- SrCoN₃ in C2/m, monoclinic: r2SCAN largest on-site spin moment (sphere-integrated) 1.11 μ_B
- CsCu₂ICl₂ in P2₁/m, monoclinic: r²SCAN+rVV10 electron effective mass m* 0.43 m_e
- Sc₂Rh₃Si in P6₃/mmc, hexagonal: r2SCAN resistivity–mean free path product along the worst axis 26.4 ×10⁻¹⁶ Ω m²
- Ni₂Te₃ in R3̄c, rhombohedral: r2SCAN average net Bader charge per Ni atom 0.11 e, average net Bader charge per Te atom -0.07 e
- Hf₄ZnGe in P4/mcc, tetragonal: r2SCAN imaginary dielectric function ε2 (interband only) at 3 eV 13, imaginary dielectric function ε2 (interband only) at 5 eV 7.9
- Ta₅V₅Si₆ in Amm2, orthorhombic: r2SCAN total spin magnetization with SOC 1.62 μB per formula unit
- Na₂UTiTe₄ in P2/m, monoclinic: r²SCAN+rVV10 formation energy from the elements -1.0 eV per atom
- CoRh₂Ir₈ in C2/m, monoclinic: r2SCAN rigidity modulus 205 GPa, modulus of elasticity in tension 512 GPa, ν 0.25, D_calc 19.6 g/cm3, bulk modulus (K) 340 GPa, universal anisotropy factor AU 0.23
- K₂Sm₂IrO₇ in R3̄c, rhombohedral: r2SCAN O 2p PDOS per atom integrated over occupied states 4.9, DOS-weighted average of E − E_VBM over occupied O 2p states -2.21 eV
- NbMoCo₆ in P6̄m2, hexagonal: r2SCAN plasma frequency 3.27 eV, root mean square (RMS) electron velocity on the Fermi surface 3.66 ×10⁵ m/s, product of resistivity and mean free path 20.2 ×10⁻¹⁶ Ω m², plasma frequency along the direction where it is lowest 3.15 eV, ωp,max 3.49 eV, product of resistivity and electron mean free path along the most favourable axis 16.9 ×10⁻¹⁶ Ω m²
- Sc₃Ag₂Au in P4/mmm, tetragonal: r2SCAN width of the hyperbolic frequency range 0.00 eV, average interband ε₂ between 800 and 2500 nm 17
- BiInSnO₆ in P4₂nm, tetragonal: r2SCAN In 5p PDOS per atom integrated over occupied states 0.7, DOS-weighted average of E − E_VBM over occupied In 5p states -3.11 eV, Sn 5s PDOS per atom integrated over occupied states 0.6, DOS-weighted average of E − E_VBM over occupied Sn 5s states -6.32 eV, Sn 5p PDOS per atom integrated over occupied states 0.9, DOS-weighted average of E − E_VBM over occupied Sn 5p states -3.68 eV
- La(SeO3)F in P21/c: r2SCAN electron DOS effective mass 10 m_e, effective density of states in the conduction band at 300 K 8.5e+20 cm^-3, gap to the next-higher conduction band 0.00 eV, effective mass of holes 17 m_e, valence band DOS mass 6.5 m_e, effective valence band density of states (300 K) 4.2e+20 cm^-3
- CaFeAl₁₁ in C2/m, monoclinic: r2SCAN NN Fe–Al separation 2.56 Å, shortest Al–Al distance 2.58 Å, NN Ca–Al separation 3.24 Å
- Bi5Ir2O12 in C2/m: HSE06 electron effective mass m* 1.10 m_e
- NiPd₂Ag in P4/mmm, tetragonal: r2SCAN NN Ni–Pd separation 2.57 Å, shortest Ag–Ag distance 2.80 Å
- Rb2CeAu2Se4 in C2/m: r²SCAN+rVV10 shifted to the HSE06 gap calculated E_onset − Eg 0.16 eV, direct absorption onset at α = 10 μm⁻¹ 1.68 eV, optical absorption coefficient for vertical transitions at a wavelength of 589 nm 15 per μm, ideal solar conversion efficiency of a 0.5 micron thick PV cell without phonon-assisted absorption 24.1 %
- NaCuPuS₃ in Cmcm, orthorhombic: r²SCAN shifted to the HSE06 gap static refractive index n(0) 2.79, electronic part of the relative permittivity (εel) 7.80, refractive index at 589 nm 3.11, static electronic birefringence 0.675, optical birefringence at 589 nm 0.894, direct absorption onset at α = 1 μm⁻¹ 1.55 eV
- Mn2FeRh3 in P4/mmm: r2SCAN formation energy from the elements -0.4 eV per atom
- NbWO₅ in C2/c, monoclinic: r²SCAN+U formation energy from the elements -2.5 eV per atom
- Zr2Ru in P4/mmm: r2SCAN R(450 nm) 52 %, R(550 nm) 55 %, R(633 nm) 58 %, R(650 nm) 59 %
- Ca₂CoZnC in P4/mmm, tetragonal: r2SCAN atomic volume 19 Å³ per atom
- chalcopyrite AgGaSe₂: HSE06 calculated Eg 1.4 eV [experimental value: band gap 1.83 eV]
- Pd₄AgAl₅ in P4/mmm, tetragonal: r2SCAN formation energy from the elements -0.7 eV per atom
- La₂IrZnIn in P2₁/m, monoclinic: r2SCAN volume-normalised absorption cross-section of a small spherical particle in water over 400–700 nm 17 μm²/μm³, volume-normalised absorption cross-section of a small spherical particle in water over 700–1350 nm 5.6 μm²/μm³
- LaCeTh₂N₄ in P2/m, monoclinic: r2SCAN N(EF) including spin-orbit coupling 0.41 per eV per atom
- Zr2Ru5InSi2 in P4/mbm: r2SCAN In 5p PDOS per atom integrated over occupied states 2.2, centre of gravity of the occupied In 5p states with respect to the Fermi energy -3.04 eV, Si 3p PDOS per atom integrated over occupied states 2.6, centre of gravity of the occupied Si 3p states with respect to the Fermi energy -4.43 eV
- La₆P₃TeS₂ in C2/m, monoclinic: r²SCAN+rVV10 DOS at EF 0.39 per eV per atom
- C₈H₂₀I₄N₄Zn in P1̄, triclinic: r²SCAN+rVV10 calculated direct band gap 2.28 eV, calculated band gap with SOC 2.08 eV
- YMg₆Cu₆ in Immm, orthorhombic: r2SCAN volume-normalised absorption cross-section of a small spherical particle in water over 400–700 nm 25 μm²/μm³, volume-normalised absorption cross-section of a small spherical particle in water over 700–1350 nm 2.3 μm²/μm³
- Y₁₂Co₅In in Immm, orthorhombic: r2SCAN avg. Bader vol. (Y) 20.6 Å³, avg. Bader vol. (Co) 28.3 Å³, avg. Bader vol. (In) 46.7 Å³
- V₁₁Al in Immm, orthorhombic: r2SCAN plasma frequency 2.86 eV, root mean square (RMS) electron velocity on the Fermi surface 1.88 ×10⁵ m/s, product of resistivity and mean free path 12.2 ×10⁻¹⁶ Ω m², plasma frequency along the direction where it is lowest 2.18 eV, ωp,max 3.77 eV, product of resistivity and electron mean free path along the most favourable axis 7.62 ×10⁻¹⁶ Ω m²